crystal, symmetry, system, measured, theory, mean atomic volume [A^3/atom]
tetragonal Ta8Li, "I4/mmm, No. 139", -, -, PET-OMAD-S (machine-learned potential), 17
K2IrF6, P-3m1, -, volume = 15.00 Å³/atom (diffraction), MACE-MPA-0 (machine-learned potential), 16
Cu3Au-type VIr3, -, -, volume = 13.85 Å³/atom (diffraction), PET-OMat-S (machine-learned potential), 14
tetragonal Ti4CoCu8Al3, "P4/mmm, No. 123", pressurized to 4 GPa, -, r2SCAN, 13
trigonal Pb7SiC4, "P3m1, No. 156", -, -, rVV10, 25
monoclinic C26H16S2, "P21/c, No. 14", -, "volume = 10.86 Å³/atom (293 K, diffraction)", HSE06+D3, 10
Fr2NaLiTe2, P-4m2, -, -, PET-MAD-S 1.6 (machine-learned potential), 39
orthorhombic Zr3Pd2Cu, "Cmmm, No. 65", -, -, optB88-vdW, 18
hexagonal ScAuGa, "P-62m, No. 189", -, -, SevenNet-0 (machine-learned potential), 19
rhombohedral ScBiFe2O6, "R3, No. 146", moments aligned ferromagnetically, -, r2SCAN, 12
monoclinic BaGeAs2O8, "C2/m, No. 12", (001) plane strained biaxially by -0.8%, -, r2SCAN, 14
Zn2Ga2N2SO, Pm, -, -, SevenNet-l3i5 (machine-learned potential), 14
tetragonal La2RhPdB2N2, "P-4m2, No. 115", -, -, PET-OMat-S (machine-learned potential), 14
tetragonal MgPb4SSe4, "I4/m, No. 87", (001) plane strained biaxially by +1%, -, PET-OMAD-S (machine-learned potential), 27
trigonal Co2Ga2Ge, "P-3m1, No. 164", (0001) plane strained biaxially by -1%, -, PET-OMat-S (machine-learned potential), 14
tetragonal SmSF, "P4/nmm, No. 129", pressurized to 8 GPa, SmSF (P4/nmm) at ambient pressure: volume = 17.18 Å³/atom (diffraction), r2SCAN, 16
cubic AuCu, "Pm-3m, No. 221", -, AuCu (P4/mmm): volume = 14.39 Å³/atom (diffraction), r2SCAN, 15
trigonal GeGaSbSe, "P3m1, No. 156", -, -, rev-vdW-DF2, 27
orthorhombic Sc2TaCo, "Imm2, No. 44", -, -, LDA, 17
trigonal Ti2VS2Se4, "P3m1, No. 156", -, -, r²SCAN+D3(BJ), 21
KAgCl3, R-3c, started as R3c, -, PBEsol, 25
rhombohedral VB3, "R-3m, No. 166", "ε_[1-100] = +1.6%, uniaxial", -, PBEsol, 8
orthorhombic B3AlSb4, "Amm2, No. 38", -, -, PET-OMat-S (machine-learned potential), 21
In2Al5As4Sb3, R3m, -, -, PBEsol, 27